With vdW-DF-cx, we obtain for BN(110) (F-43m) (film thickness 7.6 Å) a calculated smallest direct gap of 3.080 eV. Experimentally, BN (hexagonal (layered), P63/mmc) has a smallest direct gap of 6.42 eV (film, 300 K, photocurrent excitation spectroscopy).
With r2SCAN+D3(BJ), we obtain for ScSbSeTe2 (R3m) a volume per atom of 29.2 Å^3/atom.
Calculations on TiAg3 intermetallic (Pm-3m) with LDA (VWN) yield an electronic DOS in a window of about ±0.2 eV centered on the Fermi energy of 1.469 states/eV per atom, a DOS spin polarization near EF of 51.11 % and a max. atomic spin moment ms of 1.192 Bohr magnetons.
With HSE06@PBE, we obtain for a neutral Se vacancy (site 1 of 2) in W2SSe2Te (P3m1) (24-atom cell) a calculated max. energy gap near EF of 0.884 eV and a calculated E_gap (HOMO-LUMO) of 0.884 eV.
With PBEsol, we obtain for a (010) slab of W3Mo intermetallic (Immm) (film thickness 8.9 Å) an electronic DOS in a window of about ±0.2 eV centered on the Fermi energy of 0.768 states/eV per atom.
With GLLB-SC, we obtain for CuGaAsBr (R3m) a calculated energy band gap of 1.07 eV.
Calculations on a (0001) slab of niobium carbide (NbC) (P63/mmc) (film thickness 8.9 Å) with MACE-MPA-0 (machine-learned potential) yield a surface energy σ of 2.03 J/m^2. As measured, NbC (Fm-3m) has a mean surface energy of 2.35 J/m².
With PBEsol, we obtain for a (001) slab of hafnium titanium oxide (HfTiO4) (P21) (film thickness 15.1 Å) a surface energy σ of 2.57 J/m^2.
With WC, we obtain for B2 RuAl(110) (film thickness 12.6 Å) a calculated energy band gap of 0.00 eV. When bulk RuAl (Pm-3m) is measured, the band gap is 0 eV (metallic, no gap).
With PW91, we obtain for the (100) surface of β-Ga2O3 (C2/m) (6.1 Å film) an ionization potential (IP) of 7.09 eV.
With SevenNet-l3i5 (machine-learned potential), we obtain for Al2Cl3F3 (Fmmm) a bulk modulus B of 73 GPa.
Calculations on a (110) slab of titanium tin sulfide (TiSnS4) (Imma) (film thickness 5.0 Å) with MACE-MPA-0 (machine-learned potential) yield a surface energy σ of 0.29 J/m^2.
Calculations on titanium molybdenum nitride (TiMoN2) (P-3m1) with LDA (remark: doubtful: it includes the strain energy of another functional's geometry) yield a formation energy from the elements of -1.42 eV/atom.
With HSE06@PBE, we obtain for a (010) slab of alumotantite (AlTaO4) (film thickness 5.6 Å) an E_vac − E_CBM of 2.47 eV.
With SevenNet-l3i5+D3(BJ) (machine-learned potential), we obtain for AgAsO2(001) (C2) (film thickness 18.9 Å) a surface energy σ of 0.51 J/m^2.
Calculations on strontium calcium molybdenum oxide (Sr2CaMoO6) (Fm-3m) with PET-OMAD-S (machine-learned potential) yield a volume per atom of 13.9 Å^3/atom. Measurements on Sr2CaMoO6 (P21/c) find a volume of 13.79 Å³/atom (diffraction).
With PET-OMAD-S (machine-learned potential), we obtain for GaAlAsSb (R3m) (remark: without LO-TO splitting) a highest-frequency Γ mode without LO–TO splitting of 350 cm-1.
With PBEsol, we obtain for a neutral P-site vacancy (V(P)) (next to 6 Hf and 3 Ru) in hafnium ruthenium phosphide (HfRuP) (P31m) (27-atom supercell, referenced to the pure elements) a ΔEf of 4.33 eV.
Calculations on Sr2ZnWO6 (P21/c) with PBE yield a volume per atom of 13.0 Å^3/atom. In experiments on it, the volume is 12.52 Å³/atom (diffraction).
Calculations on the (111) surface of PbF2 (Fm-3m) (13.8 Å film) with PET-MAD-S 1.6 (machine-learned potential) yield a surface energy σ of 0.28 J/m^2.
With rSCAN, we obtain for CSi3 (Cm) an electronic DOS in a window of about ±0.4 eV centered on the Fermi energy of 0.184 states/eV per atom.
With PET-OMat-S (machine-learned potential), we obtain for Hf8C5 (R-3m) a formation energy from the elements of -0.81 eV/atom.
With PBE, we obtain for a neutral S-on-Te antisite defect (S(Te)) (next to 3 Sb) in a sheet of GeSb2S2Te2 (supercell size: 28 atoms) a thickness t measured between outermost atomic centres of 10.35 Å, an average outward breathing displacement of the defect's nearest neighbours of -0.041 Å and a maximum atomic displacement in the host lattice of 0.128 Å.
Calculations on the (100) surface of CsAuBr3 perovskite (I4/mmm) (15.9 Å film) with revTPSS (remark: doubtful: it includes the strain energy of another functional's geometry) yield a surface energy σ of 0.09 J/m^2.